| formula | symmetry | system | experiment | method | remark | result |
|---|---|---|---|---|---|---|
| alpha-arsenic telluride | C2/m, #12 | -0.8% (100) biaxial strain | unstrained As2Te3 (C2/m): band gap = 0.43 eV | HSE06+D3 | - | computed direct gap Eg,dir 0.846 eV; strain energy 0.942 meV atom⁻¹; average of the two in-plane principal stresses (tension taken as positive) -0.658 GPa |
| GaB3N4 | Imm2 | at 4 GPa | - | r²SCAN+D4 | - | computed direct gap Eg,dir 2.446 eV |
| LiBa2CuSb2 | P-6m2 | - | - | r2SCAN meta-GGA | - | computed direct gap Eg,dir 0.828 eV |
| In3Al3As2Sb4 | P3m1, #156 | same cell size and shape as Ga3Al3As2Sb4 | - | HSE06 hybrid DFT | - | computed direct gap Eg,dir 0.515 eV |
| ScAl6BP8 | P3m1, #156 | - | - | r2SCAN meta-GGA | - | computed direct gap Eg,dir 1.005 eV |
| Pb4SnSe2Te3 | R-3m, #166 | +2.25% (0001) biaxial strain | - | HSE06 hybrid DFT | - | computed direct gap Eg,dir 0.804 eV; strain energy 6.626 meV atom⁻¹; average of the two in-plane principal stresses (tension taken as positive) 1.461 GPa |
| Pb5Sn2S7 (lead tin sulfide) | C2/m, #12 | under 2 GPa | - | HSEsol | - | computed direct gap Eg,dir 0.203 eV; median of the energy distribution of optical transitions 2.844 eV |
| Cu2InAlO4 | P2/m | +1% biaxial strain in the (100) plane, other dimensions held | - | r2SCAN meta-GGA | - | computed direct gap Eg,dir 1.399 eV |
| HfRe2S3Se2Te | Cm, #8 | - | - | vdW-DF3-opt1 | - | computed direct gap Eg,dir 0.839 eV |
| BaSr2Ti3O9 (barium strontium titanium oxide) | P4/mmm, #123 | +3% (100) biaxial strain | - | HSE06 hybrid DFT | - | computed direct gap Eg,dir 3.419 eV |
| C6H11NO2 | P-1, #2 | +1% uniaxial deformation along [010] | - | r²SCAN+D3(BJ) | doubtful: a label or description may not fit the structure that was computed | computed direct gap Eg,dir 5.355 eV |
| pseudobrookite Sc2TiO5 | - | +1.6% (001) biaxial strain | - | HSE06 hybrid DFT | - | computed direct gap Eg,dir 4.861 eV |
| LiLuNiPb intermetallic | F-43m, #216 | - | - | MS2 | - | computed direct gap Eg,dir 0.966 eV |
| Cd5OTe4 | I-4m2, #119 | -2.4% uniaxial deformation along [001] | - | OFR2 | - | computed direct gap Eg,dir 0.696 eV |
| In4PAsSb2 | I-42m, #121 | - | - | HSE06 hybrid DFT | - | computed direct gap Eg,dir 0.356 eV |
| ordered Ge0.1875Si0.8125 | R3m, #160 | - | - | HSE06 hybrid DFT | - | computed direct gap Eg,dir 1.955 eV |
| Sc2Ni2O7 (scandium nickel oxide) | Fd-3m, #227 | - | - | HSE06 hybrid DFT | - | computed direct gap Eg,dir 1.844 eV |
| HfGeSeTe3 | Cmc21 | at 2 GPa | - | HSE06+D3(BJ) | - | computed direct gap Eg,dir 0.865 eV |
| Sr3ZnO4 (strontium zinc oxide) | Amm2, #38 | - | - | GW (G0W0 from r²SCAN) | - | computed direct gap Eg,dir 3.470 eV; median of the energy distribution of optical transitions 9.496 eV |
| Li2CdSiTe4 | I-42m | - | - | HSE12s | - | computed direct gap Eg,dir 2.117 eV |
| KNaZnCdSbP | P3m1, #156 | - | - | GW (G0W0 from HSE06) | - | computed direct gap Eg,dir 1.138 eV; median of the energy distribution of optical transitions 4.047 eV |
| Rb3TaTe4 (rubidium tantalum telluride) | I-43m, #217 | - | - | HSE06 hybrid DFT | - | computed direct gap Eg,dir 2.082 eV; directionally averaged hole effective mass (harmonic mean) 0.849 m0 |
| Al2InGa5As7Sb | Pm, #6 | - | - | r2SCAN meta-GGA | doubtful: the gap is so narrow that the bands may be crossed or inverted | computed direct gap Eg,dir 0.034 eV |
| germanium carbide | P6_3/mmc, #194 | -2.4% uniaxial deformation along [0001] | - | HSE06 hybrid DFT | - | computed direct gap Eg,dir 1.037 eV |
| RbSc5Te4Se4 | Cm, #8 | (001) plane strained biaxially by +3.6%, remaining dimensions unchanged | - | DFT-LDA | - | computed direct gap Eg,dir 0.826 eV |
| C11H17NO3 | P1, #1 | -0.75% uniaxial deformation along [001] | - | DD-r²SCANH | - | computed direct gap Eg,dir 7.777 eV |
| AgHg2InS4 | Pmn21 | - | - | HSE06 hybrid DFT | - | computed direct gap Eg,dir 1.027 eV |
| gallium(III) sulfide | R-3m, #166 | - | Ga2S3 (Cc): band gap = 2.8 eV | M08-SO | - | computed direct gap Eg,dir 3.769 eV |
| Hf2S2TeSe | Pmc21 | - | - | r²SCAN+rVV10 | doubtful: the gap is so narrow that the bands may be crossed or inverted | computed direct gap Eg,dir 0.270 eV |
| LaYbSe2S | Cmc2_1, #36 | +2.25% uniaxial deformation along [010] | - | HSE06 hybrid DFT | 4f levels left out | computed direct gap Eg,dir 1.741 eV; strain energy 2.510 meV atom⁻¹; tension-positive uniaxial stress 1.447 GPa |
| Cd5STe4 | Imm2 | - | - | GW (G0W0 from r²SCAN) | - | computed direct gap Eg,dir 1.573 eV |
| Ag2MgSiO4 | I-4, #82 | same cell size and shape as Ag2CdSiO4 | - | HSE06 hybrid DFT | - | computed direct gap Eg,dir 2.829 eV |